Computed values

FeScGe (P-62m, hexagonal), ε<sub>biax</sub> = -0.5% in the (10-10) plane by DFT (PBE) => density of electronic states g(E) within roughly 0.2 eV on either side of the Fermi level 1.006 states/eV per atom, spin polarisation in the vicinity of the Fermi level -47.51 %, highest spin moment of any atom 2.006 Bohr magnetons, elastic strain energy 0.272 meV atom⁻¹, mean in-plane normal stress in the tension-positive convention -0.601 GPa [expt.: unstrained FeScGe (hexagonal Fe2P-type, P-62m): ordered moment 0.53 μB (single crystal, for Fe, 4 K, single-crystal neutron diffraction)]
Ag6ZnSn (Pmm2) by AM05 => density of electronic states g(E) within roughly 0.2 eV on either side of the Fermi level 0.320 states/eV per atom
AlB2-type VB<sub>2</sub> (P6/mmm, hexagonal) by DFT-LDA => density of electronic states g(E) within roughly 0.2 eV on either side of the Fermi level 0.417 states/eV per atom, mean carrier speed at the Fermi energy 4.788 10⁵ m/s
half-Heusler FeNiSb by r2SCAN meta-GGA (remark: not the ground state) => density of electronic states g(E) within roughly 0.2 eV on either side of the Fermi level 1.181 states/eV per atom, mean carrier speed at the Fermi energy 2.429 10⁵ m/s, spin polarisation in the vicinity of the Fermi level -73.36 %, highest spin moment of any atom 3.292 Bohr magnetons
CsCl-type CdSm (Pm-3m, cubic) by r2SCAN meta-GGA => density of electronic states g(E) within roughly 0.2 eV on either side of the Fermi level 3.665 states/eV per atom, mean carrier speed at the Fermi energy 0.996 10⁵ m/s, spin polarisation in the vicinity of the Fermi level 84.28 %, highest spin moment of any atom 5.417 Bohr magnetons
TiZrHfSe<sub>6</sub>, isolated sheet, in-plane strain: -2.4%, biaxial by vdW-DF-cx => density of electronic states g(E) within roughly 0.2 eV on either side of the Fermi level 0.189 states/eV per atom
MoRe (P3m1), at 16 GPa by DFT (PBE) => density of electronic states g(E) within roughly 0.2 eV on either side of the Fermi level 1.093 states/eV per atom, mean carrier speed at the Fermi energy 3.843 10⁵ m/s
CV2 (P-3m1), +1.5% biaxial strain in the (0001) plane by DFT (PBEsol) => density of electronic states g(E) within roughly 0.2 eV on either side of the Fermi level 0.582 states/eV per atom, mean carrier speed at the Fermi energy 2.172 10⁵ m/s, elastic strain energy 8.084 meV atom⁻¹, mean in-plane normal stress in the tension-positive convention 7.832 GPa
NiPdCoFe (Pmmm, orthorhombic) by r2SCAN meta-GGA => density of electronic states g(E) within roughly 0.2 eV on either side of the Fermi level 0.426 states/eV per atom, mean carrier speed at the Fermi energy 4.828 10⁵ m/s, spin polarisation in the vicinity of the Fermi level -41.98 %, highest spin moment of any atom 3.117 Bohr magnetons
Pd<sub>3</sub>Mg<sub>3</sub>As<sub>4</sub> (P-43m, cubic) by revTPSS (remark: doubtful) => density of electronic states g(E) within roughly 0.2 eV on either side of the Fermi level 0.534 states/eV per atom
NiCu2 (I4/mmm) by revPBE (remark: doubtful) => density of electronic states g(E) within roughly 0.2 eV on either side of the Fermi level 0.691 states/eV per atom
Mo<sub>3</sub>WNb<sub>3</sub> (R3m, rhombohedral) by r2SCAN meta-GGA => density of electronic states g(E) within roughly 0.2 eV on either side of the Fermi level 0.760 states/eV per atom
TiSiN (I-4m2, tetragonal) by rSCAN => density of electronic states g(E) within roughly 0.2 eV on either side of the Fermi level 0.700 states/eV per atom
Heusler SnFe<sub>2</sub>Ti by DFT (PBEsol) (remark: doubtful) => density of electronic states g(E) within roughly 0.2 eV on either side of the Fermi level 0.136 states/eV per atom
hcp Ta by WC => density of electronic states g(E) within roughly 0.2 eV on either side of the Fermi level 1.307 states/eV per atom
ordered Sn<sub>0.5</sub>Ge<sub>0.5</sub> (Pmm2, orthorhombic), -3% strain along [010], no Poisson relaxation by DFT (PBE) (remark: doubtful) => density of electronic states g(E) within roughly 0.2 eV on either side of the Fermi level 0.092 states/eV per atom